According to r2SCAN, H in an interstitial position (H<sub>i</sub>) in LaNi<sub>4</sub>Al (Cmmm) has a binding energy of one added H atom of 0.26 eV, a volume that one added H atom takes up of 3.4 Å³ and a change of the cell's net moment with one H atom added of 0.00 μB.
According to r2SCAN, CsGaF<sub>4</sub> (Pmmn) has a calculated least direct gap of 6.60 eV.
According to r2SCAN+rVV10, AuThN (P4/nmm) (non-spin-polarized) has an energy of formation of -1.43 eV per atom.
At the VASP (PBEsol, Makov-Payne) level, 10^19 cm⁻³ O in AlGaN with 75% Al, grown at 750 °C and Δμ(N) = −1 eV shows a log10 of the free electrons per cm³ of 17.11, a log10 of the fixed negative charges per cm³ of 16.84 and a supersaturation of the donor of 0.333 eV.
At the r2SCAN+rVV10 level, the (001) surface of UB2O6 (C2/c) shows a semilocal ionisation energy of 8.33 eV and a semilocal electron affinity of 5.56 eV.
According to r2SCAN+U, SrCrO<sub>3</sub> (P4/mmm) has a density of 5.59 g/cm³.
At the r2SCAN level, CsCl-type VMn shows an energy of formation of -0.22 eV per atom.
At the DFT code (PBEsol) level, TiN: the TiN(001) surface with 1 C, 1 O and 2 H added, and 1 Ti removed, structure 7525f0 shows an energy from the start of -0.71 eV.
At the VASP (PBE) level, Ge in Si(001) at −1% strain under I at Δμ = −0.5 eV shows a surface energy of 0.873 J/m², a mean surface stress of -0.548 N/m, a distance to a phase boundary of 0.27 eV and a segregation energy of -0.0428 eV.
At the VASP (PBEsol) level, the Ni Σ5(310) GB with B shows a boundary energy of 0.050 J/m², a segregation energy of -1.64 eV per solute, an embrittling potency of -0.762 eV per solute and a segregation energy of the least bound solute of -1.64 eV.
At the HSE06 defect energies in mass action level, Nb-doped MoS<sub>2</sub> (10^19.5 cm⁻³) grown at 700 °C with an anion share of 0.7 (remark: an upper limit) shows a log10 of the compensating charge per cm³ of 12.
At the r2SCAN level, HfOs<sub>2</sub> Laves phase shows a net moment of 0.00 μB per atom.
According to PBEsol, Mg<sub>2</sub>Ir<sub>5</sub>B<sub>2</sub>Sb (P4/mbm) has a net moment of 0.00 μB per atom.
At the r2SCAN+rVV10 level, Li<sub>2</sub>PtGa (F-43m) shows a volume of 13.4 Å³ per atom. In experiments on it, the volume is 13.97 Å³/atom (diffraction).
At the r2SCAN+rVV10 level, LiTlSO<sub>4</sub> (P6<sub>3</sub>) shows a calculated band gap of 5.06 eV.
According to VASP (RPBE), Pt/Rh/Pd(111) under −1.5% strain has a d-band centre of -2.24 eV, a lowest exchange energy with the second layer of 0.19 eV, a height of OH above the scaling line of 0.16 eV, an overpotential of oxygen reduction of 0.571 V and an overpotential of hydrogen evolution of 0.11 V.